| compound | space group | system | theory | remark | result | observed |
|---|---|---|---|---|---|---|
| Pd | - | - | GGA-PBEsol | - | lattice parameter a 3.873 Å; mass per unit volume 12.17 g cm⁻³; mean nearest-neighbor separation 2.739 Å | a = 3.89 Å (fcc), density 12 g/cm³ (at STP) |
| cubic BaSr3Pd | Pm-3m | - | GGA-PBEsol | - | bulk modulus B 20 GPa | - |
| trigonal MgZn3Se3Te | P3m1 | - | HSE | - | lowest optical phonon frequency at Γ (imaginary shown as negative) 40.39 cm-1 | - |
| monoclinic AlGa3Sb3As | Pm | - | r2SCAN+SOC | - | volume per atom 27 A^3/atom | - |
| ZnCdHg2SeTe3 | Pmm2 | - | N12 | - | volume per atom 32 A^3/atom | - |
| cubic Cd3Sn | Pm-3m | - | GGA-PBEsol | - | (ρλ)_avg over directions 7.693 10⁻¹⁶ Ω m²; Poisson's ratio (Voigt–Reuss–Hill average) 0.433; speed of sound (longitudinal, polycrystalline) 2.813 km s⁻¹; S-wave velocity of the polycrystalline material 0.965 km s⁻¹; θD^el 115.4 K | - |
| orthorhombic Ca3In2Ge | Cmmm | - | PET-MAD-S 1.6 (machine-learned potential) | - | formation enthalpy -0.6 eV atom⁻¹ | - |
| tetragonal Zr2Ta2AgAu | P4mm | - | r2SCAN+SOC | - | volume per atom 19 A^3/atom | - |
| cubic ZrZn2Ga | Fm-3m | - | rev-vdW-DF2 | - | formation enthalpy -0.1 eV atom⁻¹ | - |
| alpha-Zn2V2O7 | C2/c | +1% biaxial strain in the (001) plane | r2SCAN+D3(BJ)-ATM | - | theoretical band gap Eg 2.8 eV | - |
| Ga6PAs4Sb | Pmm2 | - | r²SCAN | - | formation enthalpy -0.4 eV atom⁻¹ | - |
| hexagonal Sc2Pb | P63/mmc | in the Sc2Sn lattice | HSE12+SOC | - | density of states within about 0.2 eV of the Fermi energy 1.027 states/eV per atom | - |
| tetragonal Li2PbGeTe4 | I-42m | - | PET-OMat-S (machine-learned potential) | - | formation enthalpy -0.5 eV atom⁻¹ | - |
| SnHfSiGeO7 | P1 | - | HSE | - | theoretical Eg (direct) 4.147 eV | - |
| BaSrCdTeO6 | Cm | - | SevenNet-0 (machine-learned potential) | - | formation enthalpy -2.0 eV atom⁻¹ | - |
| monoclinic La2CuAgPt4Zn4 | P2/m | - | DFT-LDA | - | density of states within about 0.4 eV of the Fermi energy 0.445 states/eV per atom | - |
| rhombohedral NiAgAl2 | R3m | - | r²SCAN | - | theoretical band gap Eg 0.0 eV | - |
| rhombohedral CuF3 | R-3c | (10-10) biaxial strain, ε∥ = +2.4%, ε⊥ = 0 | HSE | doubtful | strain energy -97.36 meV per atom; average in-plane stress (σxx + σyy)/2 (tensile > 0) 0.402 GPa | - |
| rhombohedral Ca3SiO5 | R3m | -0.5% [0001] uniaxial strain | DFT-LDA | - | theoretical Eg (direct) 3.166 eV | - |
| orthorhombic InS | Pnnm | - | r2SCAN+D3(BJ) | - | theoretical band gap Eg 1.5 eV | band gap 2.11 eV (orthorhombic, single crystal, 10 K, optical absorption) |
| cubic SrPbAlNbO6 | F-43m | - | OFR2 | - | volume per atom 12 A^3/atom | - |
| monoclinic Ba2CaO3 | C2/c | +3.6% shear deformation between [001] and [010] | r2SCAN+D4 | - | static dielectric constant 23 | - |
| tetragonal GaP | P42/mnm | - | GGA-PBEsol | - | lowest optical phonon frequency at Γ (imaginary shown as negative) 27.68 cm-1; lattice thermal conductivity (κxx + κyy + κzz)/3 at 300 K 44.53 W/mK; basal-plane (⊥ c) lattice thermal conductivity at T = 300 K 38.85 W/mK; c-axis lattice thermal conductivity at 300 K 55.91 W/mK; lattice thermal conductivity (κxx + κyy + κzz)/3 at 300 K with one isotope per element 46.39 W/mK | GaP (F-43m): thermal conductivity 110 W/(m K) (298 K, undoped); GaP (cubic, F-43m): thermal conductivity 0.77 W/(cm K) (300 K), thermal conductivity 75.2 W/(m K) (298 K) |
| trigonal CaMg2AsSb | P3m1 | - | GW (G0W0 from HSE06) | - | theoretical Eg (direct) 2.127 eV | - |